Calculated properties

According to DFT-r2SCAN, Pd2SrTl3 (P6/mmm) has a highest Γ-point phonon frequency without LO–TO splitting of 159 cm⁻¹ and a frequency of the lowest-lying optical mode of -35 cm⁻¹.
According to DFT-r2SCAN, dipotassium hexafluoronickelate (Fm-3m) has a highest Γ-point phonon frequency without LO–TO splitting of 655 cm⁻¹, a ν (strongest IR line) of 655 cm⁻¹, a fraction of the total IR intensity in the strongest line of 70 %, an integrated intensity of the strongest infrared band of 729 km/mol per formula unit and a total integrated infrared absorption intensity per unit volume of 8.07 km/mol per Å³. In experiments on it, the highest zone-centre phonon is 658 cm⁻¹ (nu3 Ni-F stretch).
At the DFT-r2SCAN level, caesium hexafluorozirconate (Fm-3m) shows a highest Γ-point phonon frequency without LO–TO splitting of 574 cm⁻¹, a ν (strongest IR line) of 508 cm⁻¹, a fraction of the total IR intensity in the strongest line of 68 %, an integrated intensity of the strongest infrared band of 1272 km/mol per formula unit and a total integrated infrared absorption intensity per unit volume of 9.48 km/mol per Å³.
According to DFT-r2SCAN, AlBaF6Rb (F-43m) has a highest Γ-point phonon frequency without LO–TO splitting of 605 cm⁻¹, a ν (strongest IR line) of 605 cm⁻¹, a fraction of the total IR intensity in the strongest line of 54 %, an integrated intensity of the strongest infrared band of 1118 km/mol per formula unit and a total integrated infrared absorption intensity per unit volume of 15.11 km/mol per Å³.
At the r2SCAN+rVV10 level, α-beryllium dichloride (Ibam) shows a highest Γ-point phonon frequency without LO–TO splitting of 694 cm⁻¹, a wavenumber of the most intense Raman band of 338 cm⁻¹, a scattering efficiency S of the strongest band at Raman shifts above 50 cm⁻¹ of 68.5 10⁻⁹ per cm and steradian, a Raman efficiency summed over all non-longitudinal modes above 50 cm⁻¹ of 133.7 10⁻⁹ per cm and steradian and an integrated intensity of the strongest Raman peak relative to the total above 50 cm⁻¹ (LO modes excluded) of 51 %.
According to vdW-DF3-opt2, zirconium(IV) oxide (P42/nmc) has a highest Γ-point phonon frequency without LO–TO splitting of 637 cm⁻¹. Measurements on it find a highest zone-centre phonon of 648 cm⁻¹ (tetragonal, powder, Raman spectroscopy).
At the DFT-r2SCAN level, Be2Si2TiV (P-3m1) shows a highest Γ-point phonon frequency without LO–TO splitting of 718 cm⁻¹, a frequency of the lowest-lying optical mode of 213 cm⁻¹ and a root mean square phonon frequency ω_rms of 407 cm⁻¹.
According to DFT-r2SCAN, GeLi2MgSe4 (I-4) has a highest Γ-point phonon frequency without LO–TO splitting of 354 cm⁻¹, a wavenumber of the most intense Raman band in the 120–400 cm⁻¹ region of 206 cm⁻¹, a Raman scattering efficiency of the strongest peak in the 120–400 cm⁻¹ range of 1237.4 10⁻⁹ per cm and steradian, a differential Raman cross-section per unit volume summed over all non-LO lines between 120 and 400 cm⁻¹ of 1796.0 10⁻⁹ per cm and steradian and an area of the dominant Raman band in the 120–400 cm⁻¹ window normalised to the whole-spectrum area of 46 %.
According to DFT-r2SCAN, K2O5S2 (P21/m) has a highest Γ-point phonon frequency without LO–TO splitting of 1176 cm⁻¹, a wavenumber of the most intense Raman band in the 120–400 cm⁻¹ region of 231 cm⁻¹, a Raman scattering efficiency of the strongest peak in the 120–400 cm⁻¹ range of 188.8 10⁻⁹ per cm and steradian, a differential Raman cross-section per unit volume summed over all non-LO lines between 120 and 400 cm⁻¹ of 268.7 10⁻⁹ per cm and steradian and an area of the dominant Raman band in the 120–400 cm⁻¹ window normalised to the whole-spectrum area of 40 %.
According to DFT-r2SCAN, H6K4Pt (R-3m) has a highest Γ-point phonon frequency without LO–TO splitting of 2016 cm⁻¹, a frequency of the lowest-lying optical mode of 51 cm⁻¹ and a vibrational frequency of hydrogen moving in phase with its own copies of 1239 cm⁻¹.
At the r2SCAN+rVV10 level, Bi2Mg4PbRb (P4/mmm) shows a highest Γ-point phonon frequency without LO–TO splitting of 247 cm⁻¹, a frequency of the lowest-lying optical mode of 39 cm⁻¹ and a vibrational frequency of rubidium moving in phase with its own copies of 64 cm⁻¹.
According to DFT-r2SCAN, LaSi2Y2 (I4/mmm) has a highest Γ-point phonon frequency without LO–TO splitting of 272 cm⁻¹, a frequency of the lowest-lying optical mode of 57 cm⁻¹ and a vibrational frequency of lanthanum moving in phase with its own copies of 58 cm⁻¹.
According to r2SCAN+rVV10, CoLiMg2O4 (Cmmm) has a highest Γ-point phonon frequency without LO–TO splitting of 613 cm⁻¹, a ν (strongest IR line) of 487 cm⁻¹, a fraction of the total IR intensity in the strongest line of 18 %, an integrated intensity of the strongest infrared band of 810 km/mol per formula unit and a total integrated infrared absorption intensity per unit volume of 66.62 km/mol per Å³.
According to DFT-r2SCAN, MgWO4 (C2) has a highest Γ-point phonon frequency without LO–TO splitting of 970 cm⁻¹, a wavenumber of the most intense Raman band in the 120–400 cm⁻¹ region of 157 cm⁻¹, a Raman scattering efficiency of the strongest peak in the 120–400 cm⁻¹ range of 643.8 10⁻⁹ per cm and steradian, a differential Raman cross-section per unit volume summed over all non-LO lines between 120 and 400 cm⁻¹ of 1337.5 10⁻⁹ per cm and steradian and an area of the dominant Raman band in the 120–400 cm⁻¹ window normalised to the whole-spectrum area of 28 %. In the lab, MgWO4 (wolframite, P2/c) shows a highest zone-centre phonon of 916.8 cm⁻¹ (single crystal, Raman scattering).
According to r2SCAN+rVV10, aluminium thiophosphate (I222) has a highest Γ-point phonon frequency without LO–TO splitting of 590 cm⁻¹, a wavenumber of the most intense Raman band in the 120–400 cm⁻¹ region of 145 cm⁻¹, a Raman scattering efficiency of the strongest peak in the 120–400 cm⁻¹ range of 267.3 10⁻⁹ per cm and steradian, a differential Raman cross-section per unit volume summed over all non-LO lines between 120 and 400 cm⁻¹ of 707.2 10⁻⁹ per cm and steradian and an area of the dominant Raman band in the 120–400 cm⁻¹ window normalised to the whole-spectrum area of 16 %.
According to r2SCAN+rVV10, Al2Br3P (P21/m) has a highest Γ-point phonon frequency without LO–TO splitting of 529 cm⁻¹, a wavenumber of the most intense Raman band in the 120–400 cm⁻¹ region of 144 cm⁻¹, a Raman scattering efficiency of the strongest peak in the 120–400 cm⁻¹ range of 358.2 10⁻⁹ per cm and steradian, a differential Raman cross-section per unit volume summed over all non-LO lines between 120 and 400 cm⁻¹ of 769.1 10⁻⁹ per cm and steradian and an area of the dominant Raman band in the 120–400 cm⁻¹ window normalised to the whole-spectrum area of 30 %.
At the DFT-r2SCAN level, CaGa2H2 (P-3m1) shows a highest Γ-point phonon frequency without LO–TO splitting of 1489 cm⁻¹, a frequency of the lowest-lying optical mode of 119 cm⁻¹ and a vibrational frequency of hydrogen moving in phase with its own copies of 1001 cm⁻¹.
At the r2SCAN+rVV10 level, Li3VO4 (Pmn21) shows a highest Γ-point phonon frequency without LO–TO splitting of 855 cm⁻¹, a wavenumber of the most intense Raman band in the 120–400 cm⁻¹ region of 377 cm⁻¹, a Raman scattering efficiency of the strongest peak in the 120–400 cm⁻¹ range of 21.5 10⁻⁹ per cm and steradian, a differential Raman cross-section per unit volume summed over all non-LO lines between 120 and 400 cm⁻¹ of 101.0 10⁻⁹ per cm and steradian and an area of the dominant Raman band in the 120–400 cm⁻¹ window normalised to the whole-spectrum area of 6 %. As measured, it has a highest zone-centre phonon of 884 cm⁻¹ (powder, infrared absorption).
According to DFT-r2SCAN, potassium iodate (I-42m) has a highest Γ-point phonon frequency without LO–TO splitting of 800 cm⁻¹, a wavenumber of the most intense Raman band in the 700–1400 cm⁻¹ region of 755 cm⁻¹, a Raman scattering efficiency of the strongest peak in the 700–1400 cm⁻¹ range of 1603.3 10⁻⁹ per cm and steradian, a differential Raman cross-section per unit volume summed over all non-LO lines between 700 and 1400 cm⁻¹ of 2936.5 10⁻⁹ per cm and steradian and an area of the dominant Raman band in the 700–1400 cm⁻¹ window normalised to the whole-spectrum area of 42 %.
At the DFT-r2SCAN level, Cs2F6Pb (Fm-3m) shows a highest Γ-point phonon frequency without LO–TO splitting of 504 cm⁻¹, a ν (strongest IR line) of 483 cm⁻¹, a fraction of the total IR intensity in the strongest line of 47 %, an integrated intensity of the strongest infrared band of 525 km/mol per formula unit and a total integrated infrared absorption intensity per unit volume of 5.70 km/mol per Å³.
At the r2SCAN+rVV10 level, matlockite-type barium chlorofluoride shows a highest Γ-point phonon frequency without LO–TO splitting of 291 cm⁻¹, a wavenumber of the most intense Raman band in the 120–400 cm⁻¹ region of 255 cm⁻¹, a Raman scattering efficiency of the strongest peak in the 120–400 cm⁻¹ range of 24.3 10⁻⁹ per cm and steradian, a differential Raman cross-section per unit volume summed over all non-LO lines between 120 and 400 cm⁻¹ of 71.0 10⁻⁹ per cm and steradian and an area of the dominant Raman band in the 120–400 cm⁻¹ window normalised to the whole-spectrum area of 33 %.
According to r2SCAN+rVV10, caesium orthovanadate (I-43m) has a highest Γ-point phonon frequency without LO–TO splitting of 808 cm⁻¹, a wavenumber of the most intense Raman band in the 120–400 cm⁻¹ region of 334 cm⁻¹, a Raman scattering efficiency of the strongest peak in the 120–400 cm⁻¹ range of 142.2 10⁻⁹ per cm and steradian, a differential Raman cross-section per unit volume summed over all non-LO lines between 120 and 400 cm⁻¹ of 147.9 10⁻⁹ per cm and steradian and an area of the dominant Raman band in the 120–400 cm⁻¹ window normalised to the whole-spectrum area of 66 %.
At the DFT-r2SCAN level, AlK2Li3Se4 (C222) shows a highest Γ-point phonon frequency without LO–TO splitting of 459 cm⁻¹, a wavenumber of the most intense Raman band of 193 cm⁻¹, a scattering efficiency S of the strongest band at Raman shifts above 50 cm⁻¹ of 256.4 10⁻⁹ per cm and steradian, a Raman efficiency summed over all non-longitudinal modes above 50 cm⁻¹ of 491.1 10⁻⁹ per cm and steradian and an integrated intensity of the strongest Raman peak relative to the total above 50 cm⁻¹ (LO modes excluded) of 52 %.
According to DFT-r2SCAN, CaP2Ru2 (I4/mmm) has a highest Γ-point phonon frequency without LO–TO splitting of 381 cm⁻¹, a frequency of the lowest-lying optical mode of 158 cm⁻¹ and a root mean square phonon frequency ω_rms of 255 cm⁻¹.